Computed values

We ran HSE06+D3 on tetragonal BaP2F12 (space group P-42_1m) and found that its E_f is -3.08 eV/atom. We ran r2SCAN+rVV10 on 2H-WTe2 (space group P63/mmc) and found that its theoretical band gap Eg is 0.98 eV. In experiments on WTe2 (Pmn21), the band gap is 0.07 eV (nanostructure, 1 layer, micro-focus laser ARPES at 30-40 K). We ran r2SCAN, against HSE06's band edges on a P(S) center in monoclinic SnGaCuSeS3 (space group Pc) and found that its donor energy level below the bottom of the conduction band is 1.52 eV, its depth of the defect's deepest level from the nearer band edge is 0.88 eV and its acceptor ionization energy is 1.04 eV. We ran HSE06 hybrid DFT on trigonal Li8NaSb3 (space group P-3m1) and found that its theoretical minimum vertical gap between the valence and conduction bands is 2.14 eV and its theoretical fundamental gap including spin–orbit effects is 0.99 eV. When monoclinic In2HgGe2Si3As4 (space group Cc) is calculated with HSE06 hybrid DFT, the theoretical band gap Eg is 0.88 eV. We ran the study of a defect in HSE06 (on r2SCAN's structures) on a F(O) center in orthorhombic Ta2SrO6 (space group Pbcn) and found that its HSE06 dopant donor ionization energy EC − ED is 1.11 eV, its HSE06 defect acceptor level above the VBM is 4.88 eV and its deepest defect transition level measured from the nearer of the VBM and CBM (HSE06) is 1.11 eV. When the trigonal Ir9La4B2 (10-16) surface (space group P-3m1) is calculated with r2SCAN+rVV10, the γ_surf is 2.15 J/m2. We ran r2SCAN meta-GGA on the (001) surface of Pb3Bi24ThTe12Se12S4 (space group Cm) and found that its adsorption energy of the undissociated H2O molecule with the r²SCAN meta-GGA is -0.44 eV. When monoclinic InGa3B4O12 (space group P2_1/c) is calculated with r2SCAN+rVV10, the m*_DOS,e is 0.55 m_0, the m*_DOS,h is 7.62 m_0, the minimum CB to CB+1 separation ΔE_min around the CBM is 1.64 eV, the m*e along the lightest axis is 0.43 m_0, the maximum directional electron effective mass is 0.94 m_0 and the energy separation between the CBM and the opposite-spin conduction band edge is 0.00 eV. We ran r2SCAN+U on magnesiochromite (Cr2MgO4) and found that its largest local moment is 2.44 Bohr magnetons, its magnetization is 0.00 T and its energy advantage of parallel spin alignment over the best alternative arrangement is -26 meV per magnetic atom. When it is measured, the ordered moment is 2.63 μB (for Cr, 4.2 K). When the cubic Al3GaAu2 (211) surface (space group Pn-3m) is calculated with r2SCAN meta-GGA, the WF is 4.26 eV. We ran r2SCAN+rVV10 on rhombohedral Rb2TeS (space group R3m) and found that its bulk modulus is 14 GPa. We ran r2SCAN meta-GGA on hexagonal CdNb2Ti4B10O2 (space group P-6m2) and found that its theoretical band gap Eg is 0.00 eV. When KLiSi10O21 (space group P2/c) is calculated with r2SCAN+rVV10, the bulk modulus is 44 GPa. When tetragonal Cd4Cs5As2Te2I3 (space group P4/mmm) is calculated with r2SCAN+rVV10, the bulk modulus is 21 GPa. We ran r2SCAN+rVV10 on monoclinic BiAlB2O6 (space group C2) and found that its net spin moment is 0.00 Bohr magnetons per atom. We ran r2SCAN+rVV10 on monoclinic C6O11S (space group Pc) and found that its D_calc is 1.73 g/cm3, its energy above the convex hull of competing phases is 35 meV atom⁻¹ and its cohesive energy (E_coh) is 5.72 eV/atom. We ran r2SCAN meta-GGA on tetragonal Na2SrAl2SiO12P2 (space group I4_1/acd) and found that its mean atomic volume is 10.3 A^3/atom. We ran r2SCAN with independent particles and HSE06's gap, at long wavelengths on tetragonal NiZn2O4 (space group P4_122) (gap: HSE06, wavelength: 589, thickness: 500) and found that its long-wavelength refractive index (IPA) is 2.69 and its static birefringence Δn (IPA) is 0.016. When orthorhombic ZnCdBaAs2 (space group Cmme) is calculated with HSE06 hybrid DFT, the theoretical band gap Eg is 0.40 eV. We ran G0W0@r2SCAN on orthorhombic ThZn2Rb2SeS4 (space group Cmcm) (start: r²SCAN) and found that its minimum direct band gap Eg (G0W0 on r2SCAN) is 2.93 eV and its r2SCAN-based G0W0 direct–fundamental gap difference is 0.04 eV. We ran spin-polarised G0W0@r2SCAN (with r2SCAN+U's spin-orbit coupling added) on cubic MnNi7O8 (space group Fm-3m) (start: r²SCAN) and found that its G0W0 quasiparticle band gap including spin-orbit coupling (r2SCAN starting point) is 2.48 eV, its CBM spin splitting (G0W0+SOC, r²SCAN starting point) is 0.00 eV and its energy of the lowest unoccupied d level above the conduction band minimum (G0W0 on r2SCAN, with SOC) is 0.00 eV. We ran r2SCAN+U+rVV10 on monoclinic Mo9Ni5O32 (space group P2) and found that its largest local moment is 1.68 Bohr magnetons, its magnetization is 0.00 T and its energy advantage of parallel spin alignment over the best alternative arrangement is -5 meV per magnetic atom. When the (201) surface of Zr3Ni2Si3 (space group Pnma) (no spin) is calculated with r2SCAN meta-GGA, the WF is 3.25 eV.